Task: estimate the DFT-PBE result for CaYGaO$_{4}$ (I4mm) (lattice parameters set to CaYAlO$_{4}$ values).
Answer: computed smallest direct gap 4.251 eV

Task: estimate the DFT-PBEsol result for NiCuIn$_{2}$ (P2/m) (lattice parameters set to NiAuIn$_{2}$ values).
Answer: mean distance to the nearest neighbour 2.692 Å and mean distance from the Cu site to its 10 nearest neighbours 2.752 Å

Q: What does DFT (LDA) give for Hf$_{3}$S$_{3}$Te$_{2}$Se (P31m) (uniaxial [11$\bar{2}$0] strain of +2%) (remark: doubtful)?
A: The density of states within about 0.2 eV of the Fermi level is 0.095 states/eV per atom.

Q: What does DFT (LDA) give for MgZnO2 (I41/amd)?
A: The computed band gap is 1.95 eV.
In experiments on Mg0.5Zn0.5O (alloy), the band gap is 4.5 eV (film, metastable solid solution).

Q: What does DFT (LDA) give for rutile hafnium oxide (P4$_{2}$/mnm) (biaxially strained by -3% in the (001) plane) (remark: without LO-TO splitting)?
A: The highest zone-center phonon is 881 cm⁻¹.
When unstrained HfO2 (P21/c) is measured, the highest zone-centre phonon is 773 cm⁻¹ (Raman scattering).

Task: estimate the PBE+D3 result for Zn$_{2}$SSe (F$\bar{4}$3m) (remark: doubtful: it includes the strain energy of another functional's geometry).
Answer: formation energy -0.77 eV per atom

Task: estimate the PET-MAD-S 1.6 (machine-learned potential) result for LT-TiPtGe (biaxially strained by -1% in the (111) plane).
Answer: energy relative to the unstrained cell 2.989 meV/atom and mean in-plane stress, positive in tension -2.837 GPa

Q: What does DFT-PBE give for cubic BaZrO3 (Pm-3m) (at 8 GPa, started as Amm2)?
A: The computed smallest direct gap is 3.468 eV.
Measurements on BaZrO3 (cubic perovskite, Pm-3m) at ambient pressure find a smallest direct gap of 4.86 eV (UV-visible transmittance).

Q: What does MACE-MPA-0 (machine-learned potential) give for Cu2InGaO4 (P-3m1) (at 3 GPa)?
A: The lowest optical phonon at the zone centre (negative if imaginary) is 42.05 cm⁻¹.

Task: estimate the DFT-PBEsol result for NaYGe$_{2}$O$_{6}$ (P4/mmm).
Answer: volume 10.4 Å³ per atom

Task: estimate the MACE-MPA-0 (machine-learned potential) result for CuIn (R$\bar{3}$m).
Answer: volume 18.6 Å³ per atom

Task: estimate the DFT-PBE result for a sheet of GeSe.
Answer: electron affinity 3.68 eV

Q: What does DFT-r2SCAN give for MgMn$_{6}$Sn$_{6}$ (P6/mmm) (magnetic moments reversed on every other (0001) plane)?
A: The magnetic moment is 0.00 μB per atom.

Task: estimate the DFT-PBE result for VGeSi (I4mm).
Answer: formation energy -0.24 eV per atom

Task: estimate the PET-OMat-S (machine-learned potential) result for zinc-blende gallium antimonide (uniaxial [001] strain of -0.8%) (remark: without LO-TO splitting).
Answer: highest zone-center phonon 212 cm⁻¹
Experimentally, GaSb (F-43m) has a highest zone-centre phonon of 226 cm⁻¹ (by Raman scattering, on a bulk sample).

Q: What does DFT-PBE give for RbBe$_{2}$BO$_{3}$F$_{2}$ (R32)?
A: The lowest optical phonon at the zone centre (negative if imaginary) is 72.46 cm⁻¹, the mean electronic relative permittivity is 2.187, the long-wavelength refractive index (mean over directions) is 1.479 and the birefringence (extraordinary less ordinary index) is -0.081.
Experimentally, it has a size of the birefringence of 0.073 (at 694.3 nm).

Q: What does DFT-r2SCAN give for ScAlO3 (R32)?
A: The lowest optical phonon at the zone centre (negative if imaginary) is 212.0 cm⁻¹.

Task: estimate the DFT-PBEsol result for Si$_{3}$C$_{2}$Ge (P3m1) (at p = 2 GPa).
Answer: density of states within about 0.2 eV of the Fermi level 0.248 states/eV per atom

Q: What does r2SCAN+rVV10 give for C$_{3}$Si$_{5}$ (P3m1) (remark: doubtful: it includes the strain energy of another functional's geometry)?
A: The formation energy is 0.23 eV per atom.

Task: estimate the PET-MAD-S 1.6 (machine-learned potential) result for W4NS (I-4m2) (remark: without LO-TO splitting).
Answer: highest zone-center phonon 430 cm⁻¹

Task: estimate the DFT-r2SCAN result for HfTaSi$_{2}$ (Pmm2) (at p = 2.5 GPa).
Answer: volume 16.2 Å³ per atom

Task: estimate the DFT-r2SCAN result for wurtzite InP (P63mc).
Answer: shear modulus (Hill average) 34.45 GPa, Young's modulus (Hill average) 88.41 GPa, elastic constant C11 118.1 GPa, elastic constant C12 49.14 GPa and elastic constant C13 35.30 GPa
In experiments on InP (F-43m), the shear modulus is 33 GPa and the Young's modulus is 86 GPa.

Q: What does DFT (LDA) give for Fe$_{3}$Pt$_{2}$Ni$_{5}$ (C2/m)?
A: The density of states within about 0.2 eV of the Fermi level is 1.159 states/eV per atom, the spin polarisation near the Fermi level is -66.08 % and the largest spin moment on one atom is 2.784 μB.

Task: estimate the MACE-MPA-0 (machine-learned potential) result for HfTiZr$_{2}$O$_{8}$ (C222).
Answer: volume 14.0 Å³ per atom

Task: estimate the PW91 result for Na$_{3}$NbO$_{8}$ (I$\bar{4}$2m) (biaxially strained by +2% in the (001) plane) (remark: doubtful).
Answer: hole mass (harmonic mean over directions) 6.293 m_e

Task: estimate the DFT-PBE result for Co$_{3}$PtSi$_{4}$ (R3) (uniaxial [0001] strain of -1%).
Answer: density of states within about 0.2 eV of the Fermi level 0.441 states/eV per atom, energy relative to the unstrained cell 0.944 meV/atom and uniaxial stress, positive in tension -2.532 GPa

Q: What does SevenNet-0 (machine-learned potential) give for MgGe2O5 (P-1)?
A: The volume is 10.5 Å³ per atom.

Q: What does DFT-HSE06 give for trigonal selenium (P3$_{2}$21)?
A: The computed band gap is 1.62 eV.
In experiments on it, the band gap is 1.8 eV (0 K).

Task: estimate the DFT-PBE result for ZrTi$_{3}$N$_{4}$ (Cmmm).
Answer: lattice constant a 6.147 Å, lattice constant b 8.689 Å, lattice constant c 3.078 Å, density 5.876 g/cm³ and mean distance to the nearest neighbour 2.148 Å

Q: What does GLLB-SC give for InAl$_{5}$Sb$_{6}$ (P31m) (under biaxial strain of +2.4% in the (10$\bar{1}$0) plane, other dimensions fixed)?
A: The hole mass (harmonic mean over directions) is 0.182 m_e.

Q: What does r2SCAN+rVV10 give for Ge$_{3}$Hf$_{3}$N$_{8}$ (C2)?
A: The hole mass (harmonic mean over directions) is 0.942 m_e.

Task: estimate the DFT-PBE result for zirconium(IV) nitride (Zr$_{3}$N$_{4}$) (Fd$\bar{3}$m).
Answer: shear modulus (Hill average) 84.92 GPa, Young's modulus (Hill average) 223.7 GPa, elastic constant C11 288.3 GPa, elastic constant C12 161.9 GPa and elastic constant C44 103.5 GPa
Experimentally, Zr3N4 (Pnma) has a Young's modulus of 171.5 GPa (film, mean of five paired hardness and modulus readings).